First-principles data

According to r2SCAN+U, CsVF4 in Pmmn (remark: the magnetic order is undecided) has a maximum local magnetic moment of 1.50 Bohr magnetons, a magnetisation μ_0M of 0.00 T and an energy of the lowest non-ferromagnetic order relative to the ferromagnetic state of -2 meV per magnetic atom. At the r2SCAN level, the manganese vanadium fluoride MnVF6 in R-3, no. 148 shows a maximum local magnetic moment of 4.03 Bohr magnetons, a magnetisation μ_0M of 0.68 T and an energy of the lowest non-ferromagnetic order relative to the ferromagnetic state of 11 meV per magnetic atom. Measurements on NpOs2 (Fd-3m) find an ordered moment of 0.4 μB (polycrystal, for Np, Mössbauer hyperfine field). Measurements on NpOs2 (Laves, Fd-3m) find a saturation moment per atom of 0.13 μB. At the r2SCAN+rVV10 level, intermetallic NpOs2 in Fm-3m, no. 225 shows a maximum local magnetic moment of 2.38 Bohr magnetons, a magnetisation μ_0M of 0.37 T, a magnitude of the spin polarisation P at the Fermi energy of 49 % and an energy of the lowest non-ferromagnetic order relative to the ferromagnetic state of 45 meV per magnetic atom. According to r2SCAN, Tl3Bi2Mn2F13 in P1 (remark: the magnetic order is undecided) has a maximum local magnetic moment of 4.20 Bohr magnetons, a magnetisation μ_0M of 0.00 T and an energy of the lowest non-ferromagnetic order relative to the ferromagnetic state of 0.0 meV per magnetic atom. At the r2SCAN level, FeMnSiN3 in Cc, no. 9 shows a maximum local magnetic moment of 3.45 Bohr magnetons, a magnetisation μ_0M of 0.00 T and an energy of the lowest non-ferromagnetic order relative to the ferromagnetic state of -541.5 meV per magnetic atom. According to HSE06, Cu3N4H12Br4 in I4/m, no. 87 has a maximum local magnetic moment of 0.69 Bohr magnetons, a magnetisation μ_0M of 0.00 T and an energy of the lowest non-ferromagnetic order relative to the ferromagnetic state of 0.0 meV per magnetic atom. In experiments on CuSr2TeO6 (I4/m), the ordered moment is 0.69 μB (for Cu, at 1.5 K, by neutron diffraction). According to HSE06, double perovskite CuSr2TeO6 has a maximum local magnetic moment of 0.77 Bohr magnetons, a magnetisation μ_0M of 0.00 T and an energy of the lowest non-ferromagnetic order relative to the ferromagnetic state of -5 meV per magnetic atom. At the r2SCAN level, intermetallic Sc2Co2Ga in Immm, no. 71 shows a maximum local magnetic moment of 0.87 Bohr magnetons, a magnetisation μ_0M of 0.00 T, a magnitude of the spin polarisation P at the Fermi energy of 0.0 % and an energy of the lowest non-ferromagnetic order relative to the ferromagnetic state of -4 meV per magnetic atom. According to r2SCAN, the rubidium cobalt gallium sulfide Rb2CoGaS4 in C2, no. 5 has a maximum local magnetic moment of 2.54 Bohr magnetons, a magnetisation μ_0M of 0.00 T and an energy of the lowest non-ferromagnetic order relative to the ferromagnetic state of -10 meV per magnetic atom. At the r2SCAN level, NH4FeCl3 in Cm, no. 8 shows a maximum local magnetic moment of 3.59 Bohr magnetons. According to r2SCAN+U+rVV10, Fe2OCl4 in C2/m has a maximum local magnetic moment of 3.58 Bohr magnetons, a magnetisation μ_0M of 0.00 T and an energy of the lowest non-ferromagnetic order relative to the ferromagnetic state of -195 meV per magnetic atom. According to r2SCAN, the potassium lithium gadolinium arsenide KLi2Gd2As3 in P-6m2, no. 187 has a maximum local magnetic moment of 7.03 Bohr magnetons, a magnetisation μ_0M of 0.85 T, a magnitude of the spin polarisation P at the Fermi energy of 100 % and an energy of the lowest non-ferromagnetic order relative to the ferromagnetic state of 0.0 meV per magnetic atom. At the r2SCAN level, Li2AgF4 in I4/mmm shows a maximum local magnetic moment of 0.57 Bohr magnetons, a magnetisation μ_0M of 0.00 T and an energy of the lowest non-ferromagnetic order relative to the ferromagnetic state of -15 meV per magnetic atom. According to r2SCAN+U, the rubidium cobalt iron fluoride RbCoFeF7 in Pc, no. 7 has a maximum local magnetic moment of 4.02 Bohr magnetons, a magnetisation μ_0M of 0.00 T and an energy of the lowest non-ferromagnetic order relative to the ferromagnetic state of -110 meV per magnetic atom. According to r2SCAN, the sodium nickel iron oxide Na2Ni3Fe2O10 in C2, no. 5 has a maximum local magnetic moment of 3.78 Bohr magnetons, a magnetisation μ_0M of 0.00 T and an energy of the lowest non-ferromagnetic order relative to the ferromagnetic state of -47 meV per magnetic atom. When Fe2NiO4 (inverse spinel, Fd-3m) is measured, the ordered moment is 4.86 μB (for Fe, tetrahedral A site, neutron diffraction). When Fe2NiO4 (spinel, Fd-3m) is measured, the saturation magnetisation is 0.339 T (290 K). According to r2SCAN+U, inverse spinel Fe2NiO4 in Imma, no. 74 has a maximum local magnetic moment of 4.00 Bohr magnetons, a magnetisation μ_0M of 1.24 T and an energy of the lowest non-ferromagnetic order relative to the ferromagnetic state of -58 meV per magnetic atom. At the PBE level, intermetallic ScFeCo in Cmcm, no. 63 shows a maximum local magnetic moment of 2.08 Bohr magnetons, a magnetisation μ_0M of 0.73 T, a magnitude of the spin polarisation P at the Fermi energy of 35 % and an energy of the lowest non-ferromagnetic order relative to the ferromagnetic state of 62 meV per magnetic atom. At the r2SCAN+U+rVV10 level, the lithium chromium oxide Li13Cr5O18 in Fdd2, no. 43 (remark: the magnetic order is undecided) shows a maximum local magnetic moment of 1.68 Bohr magnetons, a magnetisation μ_0M of 0.20 T and an energy of the lowest non-ferromagnetic order relative to the ferromagnetic state of -0.8 meV per magnetic atom. At the r2SCAN level, intermetallic Mn2RhZn in I4/mmm, no. 139 shows a maximum local magnetic moment of 3.87 Bohr magnetons, a magnetisation μ_0M of 0.00 T, a magnitude of the spin polarisation P at the Fermi energy of 0.0 % and an energy of the lowest non-ferromagnetic order relative to the ferromagnetic state of -55.9 meV per magnetic atom. At the r2SCAN+U level, the sodium iron titanium oxide NaFe3TiO7 in C2, no. 5 shows a maximum local magnetic moment of 3.95 Bohr magnetons, a magnetisation μ_0M of 0.00 T and an energy of the lowest non-ferromagnetic order relative to the ferromagnetic state of -243 meV per magnetic atom. According to r2SCAN+U, the lithium iron niobium oxide Li2Fe2NbO6 in P1, no. 1 has a maximum local magnetic moment of 3.85 Bohr magnetons, a magnetisation μ_0M of 0.00 T and an energy of the lowest non-ferromagnetic order relative to the ferromagnetic state of -48.2 meV per magnetic atom. At the r2SCAN+rVV10 level, Bi2EuO4Cl in P4/mmm, no. 123 shows a maximum local magnetic moment of 5.99 Bohr magnetons, a magnetisation μ_0M of 0.00 T and an energy of the lowest non-ferromagnetic order relative to the ferromagnetic state of -3 meV per magnetic atom. At the r2SCAN level, the cesium manganese iron antimonide Cs3Mn4Fe2Sb6 in C2/m, no. 12 shows a maximum local magnetic moment of 4.11 Bohr magnetons and an energy of the lowest non-ferromagnetic order relative to the ferromagnetic state of -219.4 meV per magnetic atom. According to r2SCAN, the barium iron zirconium oxide Ba4Fe3ZrO12 in Im-3, no. 204 has a maximum local magnetic moment of 3.04 Bohr magnetons, a magnetisation μ_0M of 0.54 T and an energy of the lowest non-ferromagnetic order relative to the ferromagnetic state of 9 meV per magnetic atom.